O3-NiNaO₂ [#166] by r2SCAN meta-GGA → calculated band gap 0.00 eV
HfSe₂ [#14] by DFT (PBEsol) → calculated min. direct gap 0.876 eV; vs measured: HfSe2 (1T, P-3m1): smallest direct gap = 2.02 eV (reflectivity)
ordered Cd₀.₅Zn₀.₅Te [#160], biaxially strained by +2% in the (0001) plane, cell otherwise fixed by bond-order (force field) → lowest zone-centre optic mode frequency (negative when imaginary) 61.82 1/cm
TiCrCN [#8], (001) in-plane biaxial strain of +3.6% by DFT (PBEsol) → magnetization M 0.00 μB/atom